Calculated properties

Calculations on the tin selenide SnSe (#156) (+2.4% (0001) biaxial strain) with LAK (remark: doubtful: the gap is so narrow that the bands may be crossed or inverted) yield a calculated smallest direct gap of 1.115 eV. In experiments on unstrained SnSe (orthorhombic layered Pmcn, Pnma), the smallest direct gap is 1.05 eV (300 K, polarised white-light reflection/transmission).
With PBEsol, we obtain for Al$_{2}$Ga$_{2}$N$_{3}$P (#156) (external pressure of 5 GPa) (remark: without LO-TO splitting) a top optical phonon of 716 cm-1.